Hg3SeS3 in P-1 by r2SCAN+rVV10 => average volume per atom 25.1 Å³ per atom
Ba3Cu2ZnAs3 (barium copper zinc arsenide) in P-62m by PBE => average volume per atom 26.1 Å³ per atom
Cs2NiO3 (cesium nickel oxide) in Immm by r2SCAN => average volume per atom 20.9 Å³ per atom
Zr2FeAl3 intermetallic in P63/mmc by r2SCAN => average volume per atom 17.0 Å³ per atom
Be3Al4O9 (beryllium aluminum oxide) in Cm by r2SCAN => average volume per atom 8.2 Å³ per atom
CsTcCl6 (cesium technetium chloride) in C2/c by r2SCAN+rVV10 => average volume per atom 26.6 Å³ per atom
Sr3Sc2Si3O12 in Ia-3d by r2SCAN => average volume per atom 12.3 Å³ per atom
Na3Sr3AlP4 (sodium strontium aluminum phosphide) in P63mc by r2SCAN+rVV10 => average volume per atom 25.3 Å³ per atom
AgPbF8 (silver lead fluoride) in P-1 by HSE06 => average volume per atom 16.6 Å³ per atom
Tl3OI in P63/mmc by r2SCAN+rVV10 => average volume per atom 28.5 Å³ per atom
Sc3Pt4Si4 (scandium platinum silicide) in Immm by r2SCAN => average volume per atom 16.1 Å³ per atom
TiAl8 intermetallic in I4/mmm by PBE => average volume per atom 16.4 Å³ per atom
LiV4O5 (lithium vanadium oxide) in P-1 by r2SCAN+U => average volume per atom 9.5 Å³ per atom
CuCo2O4 (copper cobalt oxide) in P2/m by r2SCAN => average volume per atom 10.9 Å³ per atom
Sr2Bi2O2Se3 in C2/m by PBE => average volume per atom 25.4 Å³ per atom; vs experiment: Sr2Bi2O2Se3 (P21/c): volume = 24.33 Å³/atom (295 K, diffraction)
Ti6GaPb intermetallic in P-6m2 by PBE => average volume per atom 17.6 Å³ per atom
Al4V2O11 (aluminum vanadium oxide) in P321 by r2SCAN+U => average volume per atom 11.2 Å³ per atom
MnRhIr intermetallic in P4/mmm by r2SCAN => average volume per atom 13.6 Å³ per atom
clinopyroxene MnNaGe2O6 by r2SCAN+U => average volume per atom 11.6 Å³ per atom
BaAgZnP2 in I-4m2 by r2SCAN => average volume per atom 21.8 Å³ per atom
PbOHCl in P63mc by r2SCAN+rVV10 => average volume per atom 18.4 Å³ per atom; vs experiment: PbOHCl (C2/m): volume = 17.49 Å³/atom (diffraction)
rock-salt PbTe in Fm-3m by PBE => average volume per atom 35.4 Å³ per atom; vs experiment: volume = 33.90 Å³/atom (diffraction)
ZrPd3Si3 (zirconium palladium silicide) in Cmcm by r2SCAN => average volume per atom 15.1 Å³ per atom; vs experiment: volume = 14.91 Å³/atom (295 K, diffraction)
CaCO3 in P212121 by r2SCAN => average volume per atom 12.2 Å³ per atom; vs experiment: volume = 12.11 Å³/atom (diffraction)
MoAl2 intermetallic in P6222 by r2SCAN => average volume per atom 15.2 Å³ per atom
TlInS2 in R-3m by rev-vdW-DF2 => average volume per atom 24.2 Å³ per atom; vs experiment: volume = 23.39 Å³/atom (diffraction)
NaCuSe (sodium copper selenide) in F-43m by HSE06 => average volume per atom 18.9 Å³ per atom; vs experiment: NaCuSe (P4/nmm): volume = 19.11 Å³/atom (diffraction)
SbBr3 in R3c by r2SCAN => average volume per atom 39.0 Å³ per atom; vs experiment: SbBr3 (P212121): volume = 34.39 Å³/atom (diffraction)
Al2UO6 (aluminum uranium oxide) in P-31m by r2SCAN+U => average volume per atom 10.4 Å³ per atom
CdAl2Se4 (cadmium aluminum selenide) in Pmm2 by r2SCAN => average volume per atom 26.2 Å³ per atom; vs experiment: CdAl2Se4 (I-4): volume = 25.20 Å³/atom (diffraction)
CdIn2Cl4 (cadmium indium chloride) in I4/mmm by r2SCAN+rVV10 => average volume per atom 29.3 Å³ per atom
Sc2Os intermetallic in I4/mmm by r2SCAN => average volume per atom 20.2 Å³ per atom